Computed values

| Formula | Space group | System | Theory | Remark | Result | experiment |
|---|---|---|---|---|---|---|
| LaTiNi2Ge2 | P-3m1 | - | TM | - | density of states within about 0.2 eV of the Fermi level 0.642 states/eV per atom | - |
| ZrIrAs | P4/nmm | - | OFR2 | - | density of states within about 0.2 eV of the Fermi level 0.643 states/eV per atom | - |
| Au4InSn2Sb | I4/mmm | - | hybrid DFT (HSE06) | - | density of states within about 0.2 eV of the Fermi level 0.403 states/eV per atom | - |
| Fe3Ge | Pm-3n | - | SCAN | - | density of states within about 0.2 eV of the Fermi level 0.386 states/eV per atom; spin polarisation near the Fermi level -29.49 %; largest spin moment on one atom 2.720 μB | Fe3Ge (Pm-3m): ordered moment 2.2 μB (for Fe, magnetization and Mossbauer spectroscopy) |
| Ba4AsTe3 | Pm-3m | on the lattice of Ba4AsSe3 | rMS-RPBEl | - | density of states within about 0.2 eV of the Fermi level 0.573 states/eV per atom | - |
| Ba2IrPtIn4 | Amm2 | - | DFT (PBEsol) | doubtful | density of states within about 0.2 eV of the Fermi level 0.407 states/eV per atom | - |
| VWB4 | Pmmm | +2% uniaxial strain along [100] | r²SCAN+SOC | - | density of states within about 0.2 eV of the Fermi level 0.416 states/eV per atom; energy relative to the unstrained cell 5.549 meV/atom; uniaxial stress, positive in tension 10.58 GPa | - |
| LaBiS | P4/nmm | -0.8% biaxial strain in the (001) plane | v2-sregTM | doubtful: the k-mesh, or the interpolation on it, may be too coarse | density of states within about 0.2 eV of the Fermi level 0.091 states/eV per atom | - |
| Cr6SnPb | Pm-3 | - | v2-sregTM | - | density of states within about 0.2 eV of the Fermi level 1.014 states/eV per atom | - |
| Zr2CoGe | P21/m | -1% biaxial strain in the (010) plane | DFT (r2SCAN) | - | density of states within about 0.2 eV of the Fermi level 0.906 states/eV per atom; energy relative to the unstrained cell 2.072 meV/atom; mean in-plane stress, positive in tension -1.826 GPa | - |
| TaTi2S2Se4 | Cm | -1.5% biaxial strain in the (001) plane, other dimensions held | BEEF-vdW | - | density of states within about 0.2 eV of the Fermi level 0.434 states/eV per atom | - |
| Pt2Pd3Cu | P4/mmm | - | r²SCAN+D3(BJ)-ATM | - | density of states within about 0.2 eV of the Fermi level 1.416 states/eV per atom | - |
| 4H hexagonal silver | - | -1% uniaxial strain along [0001] | AM05 | - | density of states within about 0.2 eV of the Fermi level 0.278 states/eV per atom; mean Fermi velocity 13.51 10⁵ m/s | - |
| In3AuAl3Ge2 | P-62m | +1.2% biaxial strain in the (10-10) plane | rev-vdW-DF2 | - | density of states within about 0.2 eV of the Fermi level 0.393 states/eV per atom | - |
| Pd8AgAu | P2/m | on the lattice of Cu8AgAu | HSE03 | - | density of states within about 0.2 eV of the Fermi level 1.138 states/eV per atom | - |
| Au2Pb3 | P63/mmc | - | DFT (PBEsol) | - | density of states within about 0.2 eV of the Fermi level 0.495 states/eV per atom | - |
| MnFe2Co | I4/mmm | - | hybrid DFT (HSE06) | doubtful: it relaxed to a cell whose proportions differ from the given one's by over 8% | density of states within about 0.2 eV of the Fermi level 0.367 states/eV per atom; spin polarisation near the Fermi level -35.18 %; largest spin moment on one atom 3.953 μB | - |
| CuNiO2 | I4122 | - | hybrid DFT (HSE06) | - | density of states within about 0.2 eV of the Fermi level 0.381 states/eV per atom | - |
| TaIr2 | Fd-3m | - | WC | - | density of states within about 0.2 eV of the Fermi level 1.202 states/eV per atom | - |
| BaMnAs | P4/nmm | - | MS2 | - | density of states within about 0.2 eV of the Fermi level 0.523 states/eV per atom; spin polarisation near the Fermi level -40.35 %; largest spin moment on one atom 2.085 μB | - |
| RhPdAs | P4/nmm | - | vdW-DF-cx | - | density of states within about 0.2 eV of the Fermi level 0.147 states/eV per atom | - |
| Nb3CoNi2Si3 | P3m1 | on the lattice of Hf3CoNi2Si3 | LAK | doubtful: the average over energy may be far from the value at the Fermi level itself, and can even change the other way | density of states within about 0.2 eV of the Fermi level 0.439 states/eV per atom | - |
| Pd2Zn3 | P-3m1 | +3% biaxial strain in the (0001) plane, other dimensions held | DFT (r2SCAN) | - | density of states within about 0.2 eV of the Fermi level 0.350 states/eV per atom; energy relative to the unstrained cell 20.24 meV/atom; mean in-plane stress, positive in tension 6.547 GPa | - |
| FeCu3 | I4/mmm | on the lattice of FeIr3 | DFT (PBEsol) | - | density of states within about 0.2 eV of the Fermi level 0.886 states/eV per atom; mean Fermi velocity 3.023 10⁵ m/s; spin polarisation near the Fermi level -64.15 %; shear modulus (Hill average) 33.32 GPa; Young's modulus (Hill average) 86.13 GPa; elastic constant C11 95.96 GPa | - |
| Mg2Sc6O | Fm-3m | -4.5% biaxial strain in the (110) plane, other dimensions held | hybrid DFT (HSE06) | - | density of states within about 0.2 eV of the Fermi level 0.662 states/eV per atom; energy relative to the unstrained cell 48.35 meV/atom; mean in-plane stress, positive in tension -9.128 GPa | - |
| PdPt4Ni3 | I4/mmm | +0.5% biaxial strain in the (110) plane | DFT (r2SCAN) | - | density of states within about 0.2 eV of the Fermi level 0.868 states/eV per atom; spin polarisation near the Fermi level -55.25 %; largest spin moment on one atom 1.036 μB | - |
| cadmium oxide | Fm-3m | +2% biaxial strain in the (001) plane | v2-sregTM | - | density of states within about 0.2 eV of the Fermi level 0.165 states/eV per atom; mean Fermi velocity 2.145 10⁵ m/s | - |
| Nb2MnRu3 | P4/mmm | - | WC | not the ground state | density of states within about 0.2 eV of the Fermi level 0.659 states/eV per atom; spin polarisation near the Fermi level 13.01 %; largest spin moment on one atom 3.430 μB | - |
| manganese(III) sulfide | R-3c | - | PBEsol+SOC | - | density of states within about 0.2 eV of the Fermi level 0.549 states/eV per atom; largest spin moment on one atom 2.123 μB; largest orbital moment on one atom, in size 0.008 μB | - |
| Sr2CuWO6 | I4/m | +1.5% biaxial strain in the (100) plane | DFT (PBEsol) | - | density of states within about 0.2 eV of the Fermi level 0.303 states/eV per atom; energy relative to the unstrained cell 3.460 meV/atom; mean in-plane stress, positive in tension 3.251 GPa | - |
| Gd3Pt2AuIn3 | P-62m | on the lattice of La3Pt2AuIn3 | PBEsol+SOC | - | density of states within about 0.2 eV of the Fermi level 0.744 states/eV per atom; largest spin moment on one atom 6.752 μB; largest orbital moment on one atom, in size 0.073 μB | - |
| Au2SnSb | P4/mmm | - | optB88-vdW | - | density of states within about 0.2 eV of the Fermi level 0.463 states/eV per atom; mean Fermi velocity 10.92 10⁵ m/s; shear modulus (Hill average) 13.27 GPa; Young's modulus (Hill average) 37.59 GPa; elastic constant C11 98.25 GPa; elastic constant C12 91.55 GPa | - |